According to DFT-r2SCAN, trigonal NbW₃Mo₂C₃ (space group P3m1, No. 156) has an a of 3.071 Å, a lattice parameter c of 14.03 Å, a calculated density of 12.64 g/cm³ and a mean nearest-neighbor separation of 2.124 Å.
At the DFT-r2SCAN level, AgGe2P3 (space group Cm) shows an a of 6.825 Å, a unit cell dimension b of 11.61 Å, a lattice parameter c of 3.823 Å, a calculated density of 4.582 g/cm³, a mean nearest-neighbor separation of 2.335 Å and an average distance between Ag and its 4 nearest neighbours of 2.465 Å.
At the DFT-HSE06 level, tetragonal K₂BrClF₂ (space group I4mm, No. 107) shows an a of 3.841 Å, a lattice parameter c of 19.50 Å, a calculated density of 2.672 g/cm³, a mean nearest-neighbor separation of 2.418 Å and an average distance between Br and its 2 nearest neighbours of 2.263 Å.
According to DFT-r2SCAN, orthorhombic In₃SbSe₂ (space group Immm, No. 71) (at a pressure of 0.5 GPa) has an a of 4.175 Å, a unit cell dimension b of 5.921 Å, a lattice parameter c of 12.59 Å, a calculated density of 6.662 g/cm³, a mean nearest-neighbor separation of 2.892 Å and an average of the 6 shortest interatomic distances from the Se site of 2.954 Å.
At the DFT-r2SCAN level, InGa5Bi6 (space group P3m1) (-1% biaxial strain in the (0001) plane) shows an a of 4.505 Å, a lattice parameter c of 22.31 Å, a calculated density of 7.273 g/cm³, a mean nearest-neighbor separation of 2.757 Å, a shortest Bi–X distance (X in the first shell) of 2.741 Å and a maximum distance from Bi to its first-shell neighbors of 2.910 Å.
According to DFT-r2SCAN, monoclinic TaNbV₃ (space group Cm, No. 8) (at a pressure of 9 GPa) has an a of 9.740 Å, a unit cell dimension b of 3.076 Å, a lattice parameter c of 6.753 Å, a calculated density of 9.707 g/cm³, a mean nearest-neighbor separation of 2.575 Å and a shortest Nb–X distance (X in the first shell) of 2.617 Å.
According to DFT-r2SCAN, tetragonal RuPd₂PtGe₂ (space group P4̄m2, No. 115) has an a of 3.891 Å, a lattice parameter c of 6.256 Å, a calculated density of 11.47 g/cm³, a mean nearest-neighbor separation of 2.416 Å and an average distance between Pt and its 8 nearest neighbours of 2.611 Å.
According to DFT-r2SCAN, Zr2Co2Ag (space group Immm) has an a of 4.261 Å, a unit cell dimension b of 5.278 Å, a lattice parameter c of 7.362 Å, a calculated density of 8.189 g/cm³, a mean nearest-neighbor separation of 2.450 Å and a shortest Ag–X distance (X in the first shell) of 2.634 Å.
According to DFT-r2SCAN, monoclinic Pb₃CdSe₄ (space group C2/m, No. 12) (biaxially strained by -2.25% in the (010) plane) has an a of 13.86 Å, a unit cell dimension b of 4.374 Å, a lattice parameter c of 7.280 Å, a calculated density of 8.027 g/cm³, a mean nearest-neighbor separation of 2.888 Å and a shortest Pb–X distance (X in the first shell) of 2.936 Å.
At the DFT-r2SCAN level, orthorhombic TiMoGe₂Si₂ (space group Amm2, No. 38) (uniaxial [001] strain of +1%) shows an a of 4.607 Å, a unit cell dimension b of 4.636 Å, a lattice parameter c of 8.212 Å, a calculated density of 6.537 g/cm³, a mean nearest-neighbor separation of 2.665 Å and a shortest Si–X distance (X in the first shell) of 2.660 Å.
At the DFT-r2SCAN level, tetragonal Mg₂AgInSe₄ (space group I4̄2m, No. 121) (at a pressure of 2 GPa) shows an a of 6.011 Å, a lattice parameter c of 11.59 Å, a calculated density of 4.657 g/cm³, a mean nearest-neighbor separation of 2.558 Å, a shortest In–X distance (X in the first shell) of 2.574 Å and a maximum distance from In to its first-shell neighbors of 2.574 Å.
According to DFT-r2SCAN, tetragonal Ca₄Pt₂FeNiN₂ (space group I4/mmm, No. 139) (biaxially strained by +1.6% in the (001) plane) has an a of 7.125 Å, a lattice parameter c of 7.100 Å, a calculated density of 6.386 g/cm³, a mean nearest-neighbor separation of 2.333 Å, a shortest N–X distance (X in the first shell) of 1.772 Å and a maximum distance from N to its first-shell neighbors of 1.778 Å.
According to DFT-r2SCAN, orthorhombic La₂AlCd (space group Cmmm, No. 65) has an a of 5.379 Å, a unit cell dimension b of 5.381 Å, a lattice parameter c of 8.016 Å, a calculated density of 5.971 g/cm³, a mean nearest-neighbor separation of 3.324 Å and an average distance between Cd and its 14 nearest neighbours of 3.613 Å.
At the DFT-r2SCAN level, c-BP shows an a of 4.537 Å, a calculated density of 2.973 g/cm³, a mean nearest-neighbor separation of 1.964 Å and an average distance between P and its 4 nearest neighbours of 1.964 Å. In experiments on it, a = 4.54 Å (cubic) and the density is 2.9 g/cm³ (cubic, 298 K).
According to rVV10, triclinic SbBr₃ (space group P1̄, No. 2) (at a pressure of 2 GPa) has an a of 6.533 Å, a unit cell dimension b of 6.833 Å, a lattice parameter c of 6.830 Å, a calculated density of 4.843 g/cm³, a mean nearest-neighbor separation of 2.837 Å and a shortest Br–X distance (X in the first shell) of 2.833 Å. When SbBr3 (phase not stated) at ambient pressure is measured, the density is 4.3 g/cm³ (298 K).
According to r²SCAN+D3(BJ), laitakarite (Bi₄Se₃) (uniaxial [11̄00] strain of -4.5%) has an a of 4.142 Å, a lattice parameter c of 41.76 Å, a calculated density of 8.377 g/cm³, a mean nearest-neighbor separation of 2.920 Å, a shortest Se–X distance (X in the first shell) of 2.850 Å and a maximum distance from Se to its first-shell neighbors of 3.082 Å. When unstrained Bi4Se3 (hexagonal axes, R-3m) is measured, a = 4.27, c = 40 Å (single crystal, X-ray diffraction).
At the DFT-r2SCAN level, trigonal Ga₃P₂As (space group P3m1, No. 156) shows an a of 3.904 Å, a lattice parameter c of 9.561 Å, a calculated density of 4.553 g/cm³, a mean nearest-neighbor separation of 2.372 Å, a shortest As–X distance (X in the first shell) of 2.414 Å and a maximum distance from As to its first-shell neighbors of 2.448 Å.
According to DFT-r2SCAN, ScZrN2 (space group P4/mmm) (-1.5% uniaxial strain along [110]) has an a of 3.193 Å, a lattice parameter c of 4.545 Å, a calculated density of 5.886 g/cm³, a mean nearest-neighbor separation of 2.237 Å, a shortest N–X distance (X in the first shell) of 2.237 Å and a maximum distance from N to its first-shell neighbors of 2.278 Å.
At the DFT-r2SCAN level, tetragonal RbKNa₂S₂ (space group P4mm, No. 99) shows an a of 4.642 Å, a lattice parameter c of 7.479 Å, a calculated density of 2.418 g/cm³, a mean nearest-neighbor separation of 2.959 Å and an average distance between S and its 4 nearest neighbours of 2.804 Å.
According to DFT-r2SCAN, FeB-type TiSi (space group Pnma, No. 62) has an a of 6.505 Å, a unit cell dimension b of 3.634 Å, a lattice parameter c of 4.988 Å, a calculated density of 4.279 g/cm³, a mean nearest-neighbor separation of 2.476 Å and a shortest Ti–X distance (X in the first shell) of 2.562 Å. In experiments on TiSi (Pnma), a = 6.55, b = 3.64, c = 4.99 Å (published cell of synthetic TiSi, on the paper's own axes) and the density is 4.34 g/cm³ (orthorhombic, printed as specific gravity).
According to DFT-r2SCAN, Au2CrO2 (space group P-3m1) (-0.5% biaxial strain in the (0001) plane) has an a of 2.912 Å, a lattice parameter c of 8.849 Å, a calculated density of 12.22 g/cm³, a mean nearest-neighbor separation of 2.081 Å, a shortest O–X distance (X in the first shell) of 1.955 Å and a maximum distance from O to its first-shell neighbors of 1.955 Å.
At the DFT-r2SCAN level, SnGe3 (space group P-4m2) (+1% biaxial strain in the (001) plane) shows an a of 4.211 Å, a lattice parameter c of 5.880 Å, a calculated density of 5.360 g/cm³, a mean nearest-neighbor separation of 2.540 Å, a shortest Sn–X distance (X in the first shell) of 2.628 Å and a maximum distance from Sn to its first-shell neighbors of 2.628 Å.
According to DFT-r2SCAN, FeCoNi2 (space group P4/mmm) (-1% biaxial strain in the (001) plane) has an a of 3.447 Å, a lattice parameter c of 3.617 Å, a calculated density of 8.971 g/cm³, a mean nearest-neighbor separation of 2.437 Å, a shortest Fe–X distance (X in the first shell) of 2.437 Å and a maximum distance from Fe to its first-shell neighbors of 2.498 Å.
At the r²SCAN+D3(BJ) level, monoclinic As₂Se₃ (space group C2/m, No. 12) (uniaxial [100] strain of -3%) shows an a of 13.22 Å, a unit cell dimension b of 3.739 Å, a lattice parameter c of 9.531 Å, a calculated density of 5.474 g/cm³, a mean nearest-neighbor separation of 2.484 Å and a shortest As–X distance (X in the first shell) of 2.414 Å. In experiments on As2Se3 (C2/m), a = 13.37, b = 3.73, c = 9.31 Å (powder, diffraction, on the paper's own axes). In experiments on unstrained As2Se3 (amorphous), the density is 4.61 g/cm³ (298 K).